Compound & Space group & System & Theory & Remark & Work function [eV] & experiment \\
\hline
NiRu & P4/mmm & (110) surface plane, 9.0 Å film & DFT-r2SCAN & - & 4.87 & - \\
fluorite-type platinum dialuminide & - & (110) surface plane, 16.8 Å film & rSCAN & - & 4.65 & - \\
cupric oxide & P4$_2$/mmc & (101) surface plane, 7.6 Å film & DFT-r2SCAN & - & 5.43 & CuO (tenorite, C2/c): work function 5.3 eV \\
YPbPS & - & (110)-oriented film, about 12 Å thick (on the ordered crystal's own axes), with In for the outermost Y & DFT-PBE & - & 4.50 & - \\
B20 RuGe & P213 & (001) surface, 7.2 Å film & DFT-PBE & - & 4.62 & - \\
tantalum disulfide & - & atomically thin sheet & DFT (LDA) & - & 6.15 & - \\
ordered Si$_{1.5}$Sn$_{0.5}$C & P3m1 & (11$\bar{2}$0) surface plane, 3.5 Å film & DFT-PBE & - & 4.36 & - \\
PaSO & F-43m & (110) surface, 8.4 Å film & DFT-r2SCAN & doubtful: the cells may differ in a second way, such as a distortion that only some of them made, so their differences needn't come from the stated change & 3.73 & - \\
PtPdSi2 & Pmn21 & (100) surface, 3.6 Å film & DFT-PBEsol & - & 4.94 & - \\
Fe$_2$PtNi$_3$ & P4/mmm & (110) surface plane, 7.3 Å film & WC & - & 4.54 & - \\
tungsten & - & (111) surface plane, 14.6 Å film & DFT-PBE & - & 4.22 & work function 4.47 eV ((111) face) \\
PbGeCSi & R3m & (11$\bar{2}$0) surface plane, 5.7 Å film & DFT-PBE & - & 4.52 & - \\
ordered Ta$_{0.25}$Nb$_{0.75}$ & Fm$\bar{3}$m & (110) surface plane, 11.7 Å film & DFT-r2SCAN & - & 4.66 & - \\
L12 ScPt$_3$ & - & (111) surface plane, 6.9 Å film & AM05 & - & 4.65 & - \\
WGeSn & C2/m & (100) surface plane, 17.3 Å film & DFT-PBE & - & 4.42 & - \\
B2 AuZn & Pm$\bar{3}$m & (110) surface plane, 13.5 Å film & DFT-PBE & - & 4.86 & - \\
rock-salt hafnium carbide & Fm$\bar{3}$m & (001) surface plane, 6.9 Å film & DFT-PBEsol & - & 3.94 & HfC (Fm-3m): work function 3.4 eV \\
SbGaSe2Te & C2/m & sheet, 1 layer & PBE+D3(BJ) & - & 5.26 & - \\
vanadium disulfide & P6$_3$/mmc & atomically thin sheet, 4 layers & DFT (LDA) & doubtful & 6.33 & - \\
AuIn$_2$ & - & (110)-oriented film, about 9 Å thick, with Cd for the outermost Au & DFT-PBEsol & - & 4.11 & - \\
PdNiInSb & Pmn2$_1$ & (100) surface plane, 3.6 Å film & DFT-PBEsol & - & 4.32 & - \\
ReFe$_3$ & - & (0001)-oriented film, about 10 Å thick ({0001} on the underlying hexagonal axes), with Ir for the outermost Fe & DFT-PBEsol & doubtful & 5.44 & - \\
ZrPtSi$_2$ & Pmn2$_1$ & (100) surface plane, 4.1 Å film & DFT (LDA) & - & 4.71 & - \\
Cu3Pt & Pm-3m & (111) surface, 10.6 Å film & DFT-PBEsol & doubtful: the k-mesh, or the interpolation on it, may be too coarse & 5.20 & - \\
NbMoS4 & Cm & sheet, 3 layers & r²SCAN+rVV10 & - & 6.25 & - \\
Al4C2Si & R-3m & (11-20) surface, 8.9 Å film & PBE+D4 & - & 4.06 & - \\
Sn2Ge2H & - & sheet, with Cl for the outermost H & DFT-PBEsol & doubtful & 6.30 & - \\
NbPSe & Immm & (100) surface plane, 5.1 Å film & DFT-r2SCAN & - & 4.55 & - \\
MgZn & - & (100) film, about 8 Å thick ({11-20} on the underlying hexagonal axes), with In for the outermost Mg & DFT-PBE & - & 3.98 & - \\
CoAg & P$\bar{6}$m2 & (11$\bar{2}$0) surface plane, 6.7 Å film & DFT-r2SCAN & - & 4.33 & - \\
NbW4 & I4/mmm & (110) surface, 4.5 Å film & DFT-r2SCAN & - & 4.57 & - \\
YVRu$_2$ & P4/mmm & (110) surface plane, 8.7 Å film & DFT-PBEsol & - & 3.70 & - \\